- MgY₂Se₄ (space group P3m1), at p = 1.5 GPa: PBEsol volume 31.1 Å³ per atom
- chalcopyrite lithium gallium telluride (space group I4̄2d): PBEsol computed band gap 1.69 eV [experimental value: band gap 2.31 eV (chalcopyrite)]
- RhRu (space group Cmmm): LAK (remark: doubtful: it includes the strain energy of another functional's geometry) formation energy 0.43 eV per atom
- Sc₂YTiO₆ (space group R32), at p = 10 GPa: mBJ net magnetic moment 0.10 μB per atom
- lanthanum diarsenide (space group Cmce): MACE-MPA-0 (machine-learned potential) volume 25.2 Å³ per atom [experimental value: LaAs2 (Cc): volume 24.90 Å³/atom (295 K, diffraction)]
- Sc₃BSn (space group Pm3̄m), ε = +2% along [111], all other strain components zero: PBEsol energy relative to the unstrained cell 3.836 meV/atom, uniaxial stress, positive in tension 3.274 GPa
- Pb2NbTiO6 (space group Pmm2): MACE-MPA-0 (machine-learned potential) shear modulus (Hill average) 38.24 GPa, Young's modulus (Hill average) 98.23 GPa, Poisson's ratio (Hill average) 0.284, longitudinal speed of sound in a polycrystal 4.008 km/s, transverse speed of sound in a polycrystal 2.200 km/s, elastic Debye temperature 305.2 K
- lead metasilicate (space group Pm3̄m): PET-OMat-S (machine-learned potential) volume 10.5 Å³ per atom [experimental value: PbSiO3 (P2/c): volume 14.79 Å³/atom (diffraction)]
- L12 AuAg₃: MACE-MPA-0 (machine-learned potential) lowest optical phonon at the zone centre (negative if imaginary) 87.21 cm⁻¹
- NbWV2O8 (space group P2/m), +1.5% uniaxial strain along [100]: MACE-MPA-0 (machine-learned potential) volume 11.7 Å³ per atom
- TiHf₂S₃Se₃ (space group P3m1), +2.4% biaxial strain parallel to (0001): PBE+D3(BJ) volume 22.6 Å³ per atom
- Ta₂WHfSi₄ (space group Pm): PET-OMat-S (machine-learned potential) volume 15.5 Å³ per atom
- Zr₂LaKO₆ (space group P4/mmm), at p = 10 GPa: PBEsol volume 13.2 Å³ per atom
- B1 aluminum nitride, uniaxially strained by +2% along [111]: PBEsol (remark: without LO-TO splitting) highest zone-center phonon frequency 445 cm⁻¹ [experimental value: AlN (F-43m): highest zone-centre phonon 646 cm⁻¹ (film, infrared spectroscopic ellipsometry)]
- Ni₃Pt₂Fe₃ (space group P4mm): EAM (force field) volume 11.6 Å³ per atom
- Ba2ZrTiO6 (space group Fm-3m), +1.5% uniaxial strain along [110]: PBE hole mass (harmonic mean over directions) 1.218 m_e, energy relative to the unstrained cell 2.431 meV/atom, uniaxial stress, positive in tension 3.671 GPa
- Mo2Re2SSe7 (space group P3m1), at 4 GPa: rev-vdW-DF2 density of states within about 0.4 eV of the Fermi level 0.525 states/eV per atom
- zinc-blende GaN (space group F-43m), -0.75% biaxial strain in the (001) plane: PBE static dielectric constant 10.9 [experimental value: unstrained GaN (zincblende, F-43m): static permittivity 9.4 (300 K)]
- In5GaAl2P6Sb2 (space group Pm): LDA computed band gap 0.00 eV
- MnCdTe₂ (space group P3̄m1): HSE06 computed band gap 0.00 eV [experimental value: MnCdTe2 (alloy, F-43m): band gap 2.2 eV (293 K, optical absorption edge)]
- ordered Sc₀.₅In₀.₅N (space group R3̄m): PET-OMat-S (machine-learned potential) shear modulus (Hill average) 94.39 GPa, Young's modulus (Hill average) 240.3 GPa, elastic constant C11 342.0 GPa, elastic constant C12 107.1 GPa, elastic constant C13 92.46 GPa, elastic constant C33 320.2 GPa
- double perovskite strontium magnesium tungstate (space group I4/m), +2% biaxial strain parallel to (001): PBE lattice constant a 5.733 Å, lattice constant c 7.933 Å, density 6.107 g/cm³, mean distance to the nearest neighbour 2.088 Å, shortest distance from W to its first shell of neighbours 1.925 Å, longest distance from W to its first shell of neighbours 1.948 Å [experimental value: unstrained Sr2MgWO6 (I4/m): a = 5.585, c = 7.946 Å (powder X-ray diffraction)]
- Sn₂InAg (space group P6̄m2): PBEsol volume 25.2 Å³ per atom
- PtAl₃Ni₄ (space group Im3̄m): PBEsol density of states within about 0.2 eV of the Fermi level 0.512 states/eV per atom, elastic constant C11 195.4 GPa, elastic constant C12 196.7 GPa, elastic constant C44 152.7 GPa
- chalcopyrite copper indium telluride: PBEsol density 6.087 g/cm³, mean distance to the nearest neighbour 2.619 Å, lattice constant a 6.180 Å, lattice constant c 12.39 Å, mean distance from the In site to its 4 nearest neighbours 2.816 Å [experimental value: density 6.1 g/cm³ (chalcopyrite), a = 6.179, c = 12.365 Å (chalcopyrite, 298 K)]
- RbNaSe (space group Cmcm): PBE mean electron effective mass 0.23 electron masses
- In2AlSb2As (space group P3m1): PBEsol density 5.200 g/cm³, mean distance to the nearest neighbour 2.639 Å, lattice constant a 4.428 Å, lattice constant c 10.81 Å, mean distance from the Sb site to its 4 nearest neighbours 2.751 Å
- SiO2 (space group P6222): Tersoff (force field) volume 14.3 Å³ per atom [experimental value: volume 13.23 Å³/atom (diffraction)]
- CoAgSn2 (space group Pmn21): PBE density of states within about 0.2 eV of the Fermi level 0.573 states/eV per atom
- Na3NbO8 (space group I-42m): PBE mean electron effective mass 1.64 electron masses
- ScGa2AlO6 (space group Cm): LAK hole mass (harmonic mean over directions) 2.453 m_e
- ordered GaTe₀.₅Se₀.₅ (space group P6₃mc), biaxially strained by +3% in the (0001) plane, cell otherwise fixed: r2SCAN+rVV10 energy relative to the unstrained cell 16.01 meV/atom, mean in-plane stress, positive in tension 2.898 GPa